r²SCAN+U predicts that K3Ni2O4 (space group No. 63) (remark: the magnetic order is undecided) has a largest atomic moment of 0.76 μB, a magnetisation of 0.08 T and a lead of parallel spins over the best other order of 0.0 meV per magnetic atom. r²SCAN+U predicts that CoPtO3 (space group R-3) has a largest atomic moment of 2.55 μB, a magnetisation of 0.00 T and a lead of parallel spins over the best other order of -4.6 meV per magnetic atom. r²SCAN+U gives O7P2V (space group No. 43) a largest atomic moment of 0.72 μB, a magnetisation of 0.00 T and a lead of parallel spins over the best other order of -1 meV per magnetic atom. r²SCAN+U predicts that monoclinic copper oxyselenite has a largest atomic moment of 0.69 μB, a magnetisation of 0.00 T and a lead of parallel spins over the best other order of -6 meV per magnetic atom. When Cu2O(SeO3) (P213) is measured, the ordered moment is 0.61 μB (for Cu, total ordered moment per Cu, two-sublattice ferrimagnetic model, neutron powder diffraction) and the saturation moment per atom is 0.151 μB (single crystal, 5 K, magnetometry). r²SCAN+U predicts that cuprous ferrite (space group No. 122) has a largest atomic moment of 3.65 μB, a magnetisation of 0.00 T and a lead of parallel spins over the best other order of -175 meV per magnetic atom. Experimentally, CuFeO2 (delafosite, R-3m) has an ordered moment of 4.4 μB (for Fe). Experimentally, CuFeO2 (delafossite, rhombohedral, R-3m) has a saturation moment per atom of 1.25 μB (powder, in a saturating field, 8 K, pulsed-field magnetization). r²SCAN predicts that dicobalt arsenide (space group No. 38) has a largest atomic moment of 1.62 μB, a magnetisation of 0.00 T, a size of the spin polarisation at Fermi level of 0.00 % and a lead of parallel spins over the best other order of -15 meV per magnetic atom. r²SCAN+U gives iron(III) vanadate (space group No. 2) a largest atomic moment of 3.91 μB, a magnetisation of 0.00 T and a lead of parallel spins over the best other order of -23 meV per magnetic atom. HSE06 predicts that GeLuNi2SnV (space group No. 115) has a largest atomic moment of 1.67 μB and a magnetisation of 0.05 T. r²SCAN+rVV10 gives Mg3S4V (space group No. 139) a largest atomic moment of 2.45 μB, a magnetisation of 0.00 T and a lead of parallel spins over the best other order of -63 meV per magnetic atom. r²SCAN+U predicts that GeNi3O5 (space group No. 162) has a largest atomic moment of 1.67 μB, a magnetisation of 0.00 T and a lead of parallel spins over the best other order of -54 meV per magnetic atom. r²SCAN+U predicts that Hg2Ni3O8Te (space group No. 212) (remark: the magnetic order is undecided) has a largest atomic moment of 1.68 μB, a magnetisation of 0.13 T and a lead of parallel spins over the best other order of -2 meV per magnetic atom. r²SCAN predicts that IrMgO6Sr3 (space group No. 167) (remark: the magnetic order is undecided) has a largest atomic moment of 0.47 μB, a magnetisation of 0.08 T and a lead of parallel spins over the best other order of 2 meV per magnetic atom.